{"compound": "CI3F3Sn", "space_group": "C2/m", "method": "DFT (LDA)", "remark": "doubtful: it includes the strain energy of another functional's geometry", "formation energy [eV atom⁻¹]": -1.15}
{"compound": "NbW5Mo2", "space_group": "P4/mmm", "method": "DFT-PBEsol", "formation energy [eV atom⁻¹]": -0.04}
{"compound": "SbInPAs", "space_group": "R3m", "method": "r2SCAN+rVV10", "remark": "doubtful: the cells may differ in a second way, such as a distortion that only some of them made, so their differences needn't come from the stated change", "formation energy [eV atom⁻¹]": 0.09}
{"compound": "BaRa2Sc3Si3H3", "space_group": "R3", "method": "rMS-RPBEl", "formation energy [eV atom⁻¹]": -0.39}
{"compound": "Ca2Hf2S3O3", "space_group": "Fmm2", "method": "DFT (LDA)", "remark": "doubtful: it includes the strain energy of another functional's geometry", "formation energy [eV atom⁻¹]": -2.88}
{"compound": "ScSb", "space_group": "P63/mmc", "method": "DFT-HSE06", "formation energy [eV atom⁻¹]": -1.14, "expt.": "ScSb (Fm-3m): formation enthalpy = -224 kJ/mol (298 K, direct synthesis calorimetry)"}
{"compound": "Nb3Hf3GeSi2", "space_group": "P-62m", "method": "DFT-PBEsol", "formation energy [eV atom⁻¹]": -0.53}
{"compound": "Cd2SnS2Te", "space_group": "P3m1", "method": "SCAN", "remark": "doubtful: it includes the strain energy of another functional's geometry", "formation energy [eV atom⁻¹]": -0.44}
{"compound": "Sc2Co3Al", "space_group": "P63/mmc", "method": "WC", "remark": "doubtful: it includes the strain energy of another functional's geometry", "formation energy [eV atom⁻¹]": -0.47}
{"compound": "Ag3POS3", "space_group": "Cm", "method": "MACE-MPA-0 (machine-learned potential)", "formation energy [eV atom⁻¹]": -0.43}
{"compound": "Fe5CoPd3Pt", "space_group": "Pmm2", "method": "DFT-HSE06", "remark": "doubtful: it includes the strain energy of another functional's geometry", "formation energy [eV atom⁻¹]": -0.30}
{"compound": "VSn2Pt2S10", "space_group": "P-3m1", "method": "rev-vdW-DF2", "formation energy [eV atom⁻¹]": -0.56}
{"compound": "CaNi3Si2", "space_group": "P6/mmm", "method": "DFT-PBEsol", "formation energy [eV atom⁻¹]": -0.65}
{"compound": "RhPt5", "space_group": "Cmmm", "method": "DFT-r2SCAN", "formation energy [eV atom⁻¹]": -0.01}
{"compound": "InAlTe2", "space_group": "R3m", "method": "DFT-HSE06", "remark": "doubtful: it includes the strain energy of another functional's geometry", "formation energy [eV atom⁻¹]": -0.37}
{"compound": "Sc4TaTiCo6", "space_group": "I4/mmm", "method": "DFT-PBEsol", "formation energy [eV atom⁻¹]": -0.35}
{"compound": "Co6PdFe", "space_group": "Pmm2", "method": "DFT-PBEsol", "formation energy [eV atom⁻¹]": 0.06}
{"compound": "SnP4S7", "space_group": "P-3m1", "method": "r2SCAN+rVV10", "formation energy [eV atom⁻¹]": -0.01}
{"compound": "TaWCo6", "space_group": "Pmm2", "method": "DFT-r2SCAN", "remark": "doubtful: it includes the strain energy of another functional's geometry", "formation energy [eV atom⁻¹]": 0.03}
{"compound": "TiIrSi", "space_group": "Pnma", "method": "DFT-PBEsol", "formation energy [eV atom⁻¹]": -1.04}
{"compound": "TiSn3SSe7", "space_group": "P3m1", "method": "PET-MAD-S 1.6+D3(BJ) (machine-learned potential)", "formation energy [eV atom⁻¹]": -0.65}
{"compound": "C14H4Br6N4", "space_group": "P-1", "method": "PET-MAD-S 1.6+D3(BJ) (machine-learned potential)", "formation energy [eV atom⁻¹]": 0.04}
{"compound": "In3Ga3S2Te4", "space_group": "Cm", "method": "r2SCAN+D3(BJ)", "formation energy [eV atom⁻¹]": -0.48}
{"compound": "Sn3As2Se6", "space_group": "P-31m", "method": "MACE-MPA-0 (machine-learned potential)", "formation energy [eV atom⁻¹]": -0.24}